First-principles data

compound & symmetry & case & theory & remark & result & experimental value \\
\hline
Pb2 Se1 Sn2 Te3 & C2/m & (010) face, 11.1 Å slab & GGA-PBEsol & - & valence band maximum below the vacuum level 4.24 eV & - \\
Zn2In3 & P63/mmc & Hg substituting for In (10-fold site), 1 in 18 & PET-OMat-S (machine-learned potential) & - & energy of substitution 0.07 eV & - \\
KSO4 & P-1 & - & r²SCAN & - & lattice parameter along the a axis 5.090 Å; lattice parameter b 5.479 Å; length of lattice vector c 7.040 Å; density ρ 2.501 g cm⁻³; mean nearest-neighbor separation 1.665 Å; average distance from S to its 3 nearest neighbors 1.441 Å & a = 5.115 Å (single crystal, single-crystal X-ray diffraction, on the paper's own axes), density 2.477 g/cm³ (triclinic) \\
Al1 Ga2 Zr1 & I$\bar{4}$m2 & - & r²SCAN & - & lattice parameter along the a axis 3.887 Å; length of lattice vector c 9.139 Å & - \\
Fe1 Hf4 Si1 & P4/mcc & - & GGA-PBEsol & without LO-TO splitting & maximum zone-center phonon frequency (no LO-TO splitting) 320 cm^-1 & - \\
Ge1 P1 & - & As on the P site (As$_\text{P}$) in a sheet, 1 in every 18 substituted & SevenNet-0+D3(BJ) (machine-learned potential) & - & energy of substitution -0.05 eV & - \\
KBiSe2 & R3m & neutral Bi vacancy, 28-atom cell, from the pure elements & vdW-DF-cx & doubtful: it includes the strain energy of another functional's geometry & formation energy 4.46 eV & - \\
Mg2C & Fm-3m & (111) surface, 9.4 Å film & BEEF-vdW & - & valence band maximum below the vacuum level 3.16 eV & - \\
Cs1 I3 Zn1 & C2/m & (110) face, 8.2 Å slab & HSE & - & electron affinity (EA) 2.19 eV & - \\
Y6In2CO & Fm-3m & neutral O interstitial, 30-atom cell & vdW-DF2 & - & D(E) averaged from about 0.4 eV below to about 0.4 eV above E$_{F}$ 0.451 states/eV per atom & - \\
Ag1 Au1 In3 Pt1 Y3 & P3 & neutral Pt interstitial (Pt$_\text{i}$), 27-atom supercell, elemental reference states & r2SCAN+D3(BJ)-ATM & - & formation energy 1.03 eV & - \\
Sc2 Zn1 Zr1 & P4/mmm & (110) face, 9.0 Å slab & optB88-vdW & - & D(E) averaged from about 0.2 eV below to about 0.2 eV above E$_{F}$ 1.069 states/eV per atom & - \\
Co2Pt2NiAl & P4mm & (110) surface, 7.6 Å film & HSE & - & total magnetic moment per atom 0.83 μB per atom & - \\
In3AlSb4 & P-1 & - & r²SCAN & - & D(E) averaged from about 0.4 eV below to about 0.4 eV above E$_{F}$ 0.535 states/eV per atom & - \\
B3 N6 Na1 Sr4 & Im$\bar{3}$m & neutral B antisite on the N site (B$_\text{N}$), 28-atom supercell, elemental reference states & GGA-PBEsol & - & formation energy 5.55 eV & - \\
Al1 Ir1 Sc2 & Fm$\bar{3}$m & Hf on the Sc site (Hf$_\text{Sc}$), 1 in every 16 substituted & TPSS & doubtful: it includes the strain energy of another functional's geometry & energy of substitution 0.28 eV & - \\